rhombohedral Sb (R-3m) by PBE+D3(BJ) → V/N 30 A^3/atom [observed: volume = 30.14 Å³/atom (diffraction)]
In4Al4As3Sb5 (Cm) by DFT (PBEsol) → a 7.551 Å, unit-cell parameter b 4.360 Å, c-axis lattice parameter 28.66 Å
chalcopyrite CuGaSe2 (110), 6.0 Å thick film by DFT (PBE) → specific surface energy 0.3 J/m^2
Ga6P5N (P31m) by DFT (PBE) → formation energy from the elements -0.4 eV atom⁻¹
GaAl4PAs4 (R3m), (11-20) surface, 8.0 Å film by r2SCAN meta-GGA → specific surface energy 0.8 J/m^2
β-GaS, two-dimensional crystal, number of layers: 3 by PET-OMAD-S+D3(BJ) (machine-learned potential) → cleavage energy E_cl 0.5 J/m^2
HfNF (F-43m), (110) surface, 5.4 Å film by AM05 (remark: doubtful: it includes the strain energy of another functional's geometry) → specific surface energy 1.3 J/m^2
Cd3HgSeTe3 (Cm) by DFT (PBE) → ΔE_mix vs. Cm Cd4SeTe3 and Cm Hg4SeTe3 2.444 meV per atom
Ti2Co2SbAs (P-4m2) by DFT (PBE) (remark: doubtful) → static ε_r 32
NiGe, (001) film, about 9 Å thick, with Al for the outermost Ge by optB86b-vdW (remark: doubtful) → density of states N(E) averaged over approximately E_F ± 0.2 eV 0.419 states/eV per atom
In3GaTe2Se2 (Cm) by DFT-LDA → frequency of the lowest Γ-point optical mode (negative values denote imaginary frequencies) 37.32 cm⁻¹
CoCuAl (F-43m) by DFT (PBEsol) → a 5.459 Å
CoFe (110) (Pm-3m), 7.8 Å thick film by revPBE → density of states N(E) averaged over approximately E_F ± 0.2 eV 0.727 states/eV per atom, spin polarization P close to the Fermi level -56.34 %, largest local magnetic moment (spin contribution) 2.744 Bohr magnetons
Sn2Si4C3Ge3 (Cm) by PET-OMat-S (machine-learned potential) → V/N 17 A^3/atom
Al5PAs3Sb (Cm), neutral As vacancy defect (v_As) (site 3 of 3), 30-atom host supercell by DFT (PBE) → calculated gap between the highest occupied and lowest unoccupied levels 0.000 eV
ScSbSeTe2, sheet by DFT (PBEsol) (remark: doubtful) → ionization potential 5.0 eV